Experiment gives CdSe (P63mc) at ambient pressure a thermal conductivity of 9 W/(m K) (300 K, approximate). Experiment gives CdSe (hexagonal, P63mc) a thermal conductivity of 6.9 W/(m K) (single crystal, along c, undoped). Experiment gives CdSe (hexagonal, point group 6mm, P63mc) at ambient pressure a thermal conductivity of 6.2 W/(m K) (single crystal, in the basal plane, 293 K). With PBEsol, we obtain for wurtzite cadmium selenide (at p = 3 GPa) a minimum optical phonon frequency ω_min at the Γ point (imaginary modes negative) of 23.64 cm⁻¹, a Tr(κL)/3 at room temperature of 3.957 W/mK, a lattice thermal conductivity perpendicular to the c axis at room temperature of 3.711 W/mK, a c-axis phonon thermal conductivity κph at room temperature of 4.449 W/mK and a κl,avg (300 K, no isotope scattering) of 4.031 W/mK.

With PET-MAD-S 1.6 (machine-learned potential), we obtain for TiRuAgAl [I-4m2, No. 119] an elastic stiffness constant C44 of 68.57 GPa and a VRH Poisson's ratio of 0.383.

With MACE-MPA-0 (machine-learned potential), we obtain for CaGaSiH [P3m1, No. 156] (ε_biax = +1.5% in the (0001) plane) (remark: without LO-TO splitting) a highest optical phonon frequency at Γ of 1180 cm⁻¹.

With PBE0@PBE, we obtain for InGaAl2N4 [I-4, No. 82] a calculated band gap of 3.92 eV.

In experiments on unstrained NaNbS2 (P63/mmc), the volume is 17.81 Å³/atom (diffraction). With PET-OMat-S+D3(BJ) (machine-learned potential), we obtain for NaNbS2 [P63/mmc, No. 194] (-1% uniaxial strain parallel to [0001]) an atomic volume of 17.3 Å^3/atom.

Calculations on PdNiSn2 [P-3m1, No. 164] with PBEsol yield a minimum optical phonon frequency ω_min at the Γ point (imaginary modes negative) of 135.3 cm⁻¹, a phonon-limited basal-plane resistivity at room temperature of 6.354 μΩ-cm, a c-axis electron-phonon resistivity at room temperature of 18.96 μΩ-cm, an electron-phonon mass enhancement parameter λ of 0.341 and an electron mean free path at room temperature of 11.96 nm.

Calculations on magnesium cyanamide [C2/m, No. 12] with PBEsol yield an elastic Debye temperature θD of 492.1 K.

With EAM (force field), we obtain for TiWMoNi [F-43m] an incompressibility of 190 GPa.

With PBE+D3(BJ), we obtain for fluorite-type strontium fluoride a calculated Eg (direct) of 6.903 eV.

With PBEsol, we obtain for CsCl-type AlIr a calculated band gap of 0.00 eV.

As measured, AlH3 (R-3c) has an optical gap of 3.72 eV (powder, UV-vis diffuse reflectance absorption edge). With GW (G0W0 from PBE), we obtain for AlH3 [R-3c] a calculated Eg (direct) of 4.709 eV.

With optB88-vdW, we obtain for AgAl3 [P-6m2, No. 187] a D(E) averaged from about 0.2 eV below to about 0.2 eV above EF of 0.329 states/eV per atom and a mean Fermi velocity ⟨vF⟩ of 10.59 10⁵ m/s.

Calculations on barium antimonate [P-31m, No. 162] with LDA (remark: doubtful) yield a direction-averaged hole mass mh (harmonic mean) of 2.440 m_0.

With LDA, we obtain for Mg3PbS4 [Pm-3m] an atomic volume of 19.4 Å^3/atom.

Experiment gives CdF2 (Fm-3m) a thermal conductivity of 4.3 W/(m K) (300 K). Calculations on cadmium fluoride [P42/mnm, No. 136] with PBEsol (remark: doubtful) yield a Tr(κL)/3 at room temperature of 2.981 W/mK, a lattice thermal conductivity perpendicular to the c axis at room temperature of 2.748 W/mK, a c-axis phonon thermal conductivity κph at room temperature of 3.449 W/mK and a κl,avg (300 K, no isotope scattering) of 2.988 W/mK.

With PBEsol, we obtain for NbMoCo6 [P-6m2] an incompressibility of 281 GPa.

With MS2, we obtain for gallium arsenide (-4.5% biaxial strain in (001), no Poisson relaxation) a strain-induced change in total energy of 55.38 meV/atom and an average in-plane stress (σxx + σyy)/2 (tensile > 0) of -9.855 GPa.

Experiment gives Si0.5Ge0.5 (alloy, amorphous) an optical gap of 1.45 eV (film, hydrogenated a-Si,Ge:H, about 50 at.% Ge, glow discharge, Tauc plot). With PBEsol, we obtain for ordered Si0.5Ge0.5 [P-3m1, No. 164] (remark: doubtful: the gap is so narrow that the bands may be crossed or inverted) a calculated band gap of 0.06 eV.

In experiments on Tc (P63/mmc), the volume is 14.30 Å³/atom (diffraction). Calculations on hexagonal close-packed technetium with r²SCAN yield an atomic volume of 14.2 Å^3/atom.

In experiments on unstrained PtS (P42/mmc), the optical gap is 0.8 eV (300 K, direct). Calculations on tetragonal platinum(II) sulfide (-1.5% uniaxial strain parallel to [001]) with GW (G0W0 from PBE) yield a calculated Eg (direct) of 1.237 eV.

With PBEsol, we obtain for tetragonal silicon disulfide [I-42d, No. 122] (ε_biax = -3% in the (001) plane) a calculated band gap of 2.70 eV.

Calculations on h-scandium nitride with PBEsol yield an electron effective mass of 0.33 m_0.

With PBEsol, we obtain for ε-Ti2N [P42/mnm] (+3.6% biaxial strain in the (001) plane) a strain perpendicular to the (001) plane of -1.489 %.

In the lab, unstrained BaTiO3 (P4mm) shows a thermal conductivity of 3 W/(m K) (ceramic) and a thermal conductivity of 3.9 W/(m K) (single crystal, in the basal plane, 295 K, frequency-domain thermoreflectance). With PBEsol, we obtain for rhombohedral BaTiO3 [R3m] (+1.5% uniaxial strain along [0001]) a minimum optical phonon frequency ω_min at the Γ point (imaginary modes negative) of 156.8 cm⁻¹, a Tr(κL)/3 at room temperature of 5.612 W/mK, a lattice thermal conductivity perpendicular to the c axis at room temperature of 5.994 W/mK and a κl,avg (300 K, no isotope scattering) of 5.633 W/mK.